Simulation summary

Within HSE06 hybrid DFT, Si incorporated on the As sublattice (next to 1 Al and 3 Ga) in Ga3Al3P2As4 (space group Pmm2) (25% Si-doped) is found to have a computed largest energy gap near the Fermi level of 0.482 eV and a computed gap between the highest occupied and lowest unoccupied levels of 0.000 eV.
Within SOGGA, Sc incorporated on the Ti sublattice in TiNi2Si6 (space group P-3m1) (1 out of 4) is found to have a mean density of states in a window of roughly ±0.4 eV centred on EF of 0.338 states/eV per atom.
γ′-trinickel aluminide (space group Pm-3m) was studied in WC, where its mean density of states in a window of roughly ±0.4 eV centred on EF equals 0.944 states/eV per atom, its spin polarization near the Fermi level equals -28.08 % and its largest atomic spin magnetic moment equals 0.254 μB. Measurements on it find an ordered moment of 0.075 μB (cubic Cu3Au type (L1_2), for Ni, magnetisation).
The neutral Cu interstitial in TiAgF6 (space group P-1) (supercell size: 32 atoms) was studied in DFT (PBEsol), where its largest atomic spin magnetic moment equals 0.763 μB.